## CsCl-type RuSi (space group Pm-3m), +0.75% uniaxial strain along [110]
PBEsol results
crystallographic density D_x: 8.689 g/cm³
mean nearest-neighbor separation: 2.511 Å
shortest Si–X distance (X in the first shell): 2.511 Å
longest Si–neighbour distance in the first coordination sphere: 2.532 Å
⟨ε_⊥⟩: -0.273 %
expt.: unstrained RuSi (β, B2, Pm-3m): density 8.5 g/cm³

## rubidium platinum carbide Rb2PtC2 (space group No. 164), -1.5% equibiaxial strain in (0001)
PBEsol results
perpendicular strain ε_⊥ along the (0001) normal: 0.093 %

## LiPN2 (space group No. 122), [100] axis strained uniaxially by -1%
MACE-MPA-0 (machine-learned potential) results
V/N: 9.5 Å^3/atom
expt.: unstrained LiPN2 (I-42d): volume 9.31 Å³/atom (diffraction)

## Ti2AgAl (space group I4/mmm)
PBEsol results
formation energy per atom: -0.20 eV atom⁻¹

## sulvanite Cu3NbSe4 (space group P-43m)
HSE06 results
theoretical VBM–CBM gap: 2.26 eV
expt.: band gap 2.14 eV (powder, optical absorption)

## Al3PN2 (space group Cmc21)
PBEsol results
formation energy per atom: -1.08 eV atom⁻¹

## NaCl-type ScSb
r²SCAN results
room-temperature resistivity: 16.4 μΩ cm

## PtCu3 (space group Pm-3m)
PBEsol results
V/N: 12.3 Å^3/atom

## body-centered cubic K
LDA results
V/N: 63.6 Å^3/atom
expt.: volume 75.62 Å³/atom (diffraction)

## ordered MoAs0.5P0.5 (space group No. 187), constrained to the Ta2AsP lattice
PBEsol results
electronic DOS in a window of about ±0.2 eV centered on the Fermi energy: 0.487 states/eV per atom
Fermi velocity averaged over the Fermi surface: 5.242 10⁵ m/s
direction-averaged Drude plasma frequency: 4.940 eV
ab-plane unscreened plasma frequency: 4.548 eV
Drude plasma energy ħω_p along the c axis: 5.644 eV
mean ρ_0 × λ over crystal directions: 11.74 10⁻¹⁶ Ω m²

## CdMgSSe (space group No. 160)
MS2 results
reciprocal of the direction-averaged inverse hole effective mass: 0.460 mₑ

## ordered Sc0.5In0.5N (space group No. 160), external pressure of 10 GPa
vdW-DF-cx results
reciprocal of the direction-averaged inverse hole effective mass: 0.946 mₑ

## Ag (space group No. 225), +1.5% equibiaxial strain in (001)
PBEsol results
crystallographic density D_x: 10.68 g/cm³
mean nearest-neighbor separation: 2.856 Å
shortest Ag–X distance (X in the first shell): 2.856 Å
longest Ag–neighbour distance in the first coordination sphere: 2.910 Å
perpendicular strain ε_⊥ along the (001) normal: -2.247 %
expt.: unstrained Ag (Fm-3m): density 10.5 g/cm³ (bulk)

## lead germanide PbGe (space group No. 216)
r2SCAN+SOC results
V/N: 32.2 Å^3/atom

## ordered ZnS0.5Te0.5 (space group No. 156), external pressure of 1 GPa
Stillinger-Weber (force field) results
V/N: 24.0 Å^3/atom

## rock-salt SrTe (space group Fm-3m), +2.4% biaxial strain in the (110) plane, other dimensions held
PBEsol results
mean nearest-neighbor separation: 3.343 Å
shortest Sr–X distance (X in the first shell): 3.343 Å
longest Sr–neighbour distance in the first coordination sphere: 3.382 Å

## hafnium platinum silicide HfPtSi (space group No. 216), +2.4% biaxial (001) strain at constant perpendicular cell length
GW (G0W0@PBE) results
theoretical lowest direct band-gap energy E_dir: 2.177 eV

## ordered Mg0.5Zn0.5Se (space group No. 166), [0001] axis strained uniaxially by -1.2%
MACE-MPA-0 (machine-learned potential) results
E(ε) − E(0): 0.894 meV per atom
uniaxial normal stress (compression negative): -1.186 GPa

## ZrAg2Zn (space group Fm-3m)
PBEsol results
bulk modulus B: 125 GPa

## α-GeTe, +2% equibiaxial strain in (0001)
PBEsol results
elastic modulus C33: 54.19 GPa
elastic modulus C44: 18.86 GPa
E(ε) − E(0): 6.342 meV per atom
direction-averaged in-plane stress σ_ip (positive for tension): 1.903 GPa
polycrystalline Poisson's ratio ν (Hill average): 0.261
polycrystalline longitudinal sound velocity: 3.369 km s⁻¹
expt.: unstrained GeTe (R3m): longitudinal speed of sound 3.3 km/s (polycrystal, resonant ultrasound spectroscopy); unstrained GeTe (rhombohedral, R3m): Poisson's ratio 0.25 (ceramic, 300 K, derived from ultrasonic sound velocities)

## A15 Cr3Si
PBEsol results
unit-cell parameter a: 4.464 Å
crystallographic density D_x: 6.872 g/cm³
mean nearest-neighbor separation: 2.298 Å
expt.: a = 4.564 Å (A15, X-ray diffraction), density 6.52 g/cm³ (A15, pycnometric)

## ε-TiH2 (space group I4/mmm)
RPBE results
remark: without LO-TO splitting
highest phonon wavenumber at q = 0 (without LO–TO splitting): 1330 cm^-1

## pyrite FeS2 (space group No. 205)
PBEsol results
unit-cell parameter a: 5.341 Å
crystallographic density D_x: 5.231 g/cm³
mean nearest-neighbor separation: 2.198 Å
expt.: a = 5.417 Å (pyrite), density 5.02 g/cm³ (pyrite, specific gravity)

## L11 PtCu (space group R-3m), +3% biaxial strain in the (0001) plane
PBE results
min. optical phonon freq. at Γ (imag. as negative): 114.7 cm^-1